Calculated properties

* Ni-Ag-Rh compound NiAgRh2 in I4/mmm, tetragonal, in the NiAgCu2 lattice: DFT-PBEsol density of states within about 0.2 eV of the Fermi level 1.478 states/eV per atom, mean Fermi velocity 2.928 10⁵ m/s, largest spin moment on one atom 0.000 μB, Drude plasma energy (mean over directions) 5.987 eV, Drude plasma energy (in the basal plane) 6.269 eV, Drude plasma energy (along c) 5.377 eV
* K in Im-3m, cubic: DFT-PBEsol density of states within about 0.2 eV of the Fermi level 0.735 states/eV per atom, mean Fermi velocity 8.368 10⁵ m/s, Drude plasma energy (mean over directions) 4.224 eV, resistivity times mean free path, ρλ (mean over directions) 21.82 10⁻¹⁶ Ω m²; vs observed: plasma energy = 3.9 eV
* AlB2-type HfB2 in P6/mmm, hexagonal: DFT-r2SCAN density of states within about 0.2 eV of the Fermi level 0.097 states/eV per atom, Drude plasma energy (mean over directions) 4.856 eV, Drude plasma energy (in the basal plane) 4.921 eV, resistivity times mean free path, ρλ (mean over directions) 21.50 10⁻¹⁶ Ω m², resistivity times mean free path, ρλ (in the basal plane) 20.95 10⁻¹⁶ Ω m², resistivity times mean free path, ρλ (along c) 22.68 10⁻¹⁶ Ω m²
* In in I4/mmm, at 4 GPa: DFT (LDA) density of states within about 0.2 eV of the Fermi level 0.416 states/eV per atom, mean Fermi velocity 16.24 10⁵ m/s
* bcc Nb, at a pressure of 20 GPa: DFT-PBEsol density of states within about 0.2 eV of the Fermi level 1.325 states/eV per atom, mean Fermi velocity 6.259 10⁵ m/s, Drude plasma energy (mean over directions) 10.30 eV, resistivity times mean free path, ρλ (mean over directions) 3.550 10⁻¹⁶ Ω m²; vs observed: Nb (Im-3m) at ambient pressure: plasma energy = 7.21 eV (from infrared Drude fit, optical), product of resistivity and mean free path = 3.7 10⁻¹⁶ Ω m² (the empirical constant of Goodman and Kuhn)
* L12 Ir3Hf, (001)-plane biaxial strain: +2.4%, cell clamped out of plane: DFT-PBE density of states within about 0.2 eV of the Fermi level 0.726 states/eV per atom, mean Fermi velocity 4.794 10⁵ m/s
* AlB2-type VB2 in P6/mmm, +6.75% shear strain between [0001] and [11-20]: DFT-PBE density of states within about 0.2 eV of the Fermi level 0.395 states/eV per atom, mean Fermi velocity 4.968 10⁵ m/s, Drude plasma energy (mean over directions) 6.106 eV, resistivity times mean free path, ρλ (mean over directions) 7.152 10⁻¹⁶ Ω m²
* Al-Ni compound AlNi in R-3m, rhombohedral, in the AlCu lattice: DFT (LDA) density of states within about 0.2 eV of the Fermi level 0.438 states/eV per atom, mean Fermi velocity 5.907 10⁵ m/s, largest spin moment on one atom 0.000 μB